First-principles data

Formula & Symmetry & Case & Method & Remark & Highest-frequency Γ mode without LO–TO splitting [cm-1] & experiment \\
\hline
hexagonal zirconium(III) nitride (ZrN) & P6$_{3}$/mmc & +3% biaxial strain in the (0001) plane & PBEsol & without LO-TO splitting & 631 & - \\
rhombohedral Ti-Zr-Al compound Ti$_{2}$Zr$_{3}$Al & R32 & - & PET-OMat-S (machine-learned potential) & without LO-TO splitting & 288 & - \\
orthorhombic ZnCuOS & Pmmm & - & MACE-MPA-0 (machine-learned potential) & without LO-TO splitting & 731 & - \\
trigonal Al$_{3}$As$_{2}$Sb & P3m1 & - & PBEsol & without LO-TO splitting & 373 & - \\
orthorhombic rubidium palladium telluride (Rb$_{2}$PdTe$_{2}$) & Immm & +1.5% biaxial strain in the (001) plane & LDA & without LO-TO splitting & 201 & - \\
cinnabar (mercury(II) sulfide) & P3$_{2}$21 & - & PET-MAD-S 1.6+D3(BJ) (machine-learned potential) & without LO-TO splitting & 337 & highest zone-centre phonon 347.6 cm⁻¹ (cinnabar, powder, Raman spectroscopy) \\
monoclinic TaNb$_{2}$CN$_{2}$ & C2/m & - & MACE-MPA-0 (machine-learned potential) & without LO-TO splitting & 643 & - \\
orthorhombic CdZnSeTe & Pmm2 & -2.4% biaxial strain in the (100) plane, other dimensions held & Stillinger-Weber (force field) & without LO-TO splitting & 312 & - \\
ReO3-type tungstia & - & -1% biaxial strain in the (001) plane & r2SCAN & without LO-TO splitting & 631 & - \\
L12 Fe$_{3}$Pt & - & at 6 GPa & PBE & without LO-TO splitting & 288 & - \\
CaPbNb2O6 & P4mm & - & SevenNet-l3i5 (machine-learned potential) & without LO-TO splitting & 636 & - \\
Zr3RuN4 & P-6m2 & - & PET-OMAD-S (machine-learned potential) & without LO-TO splitting & 623 & - \\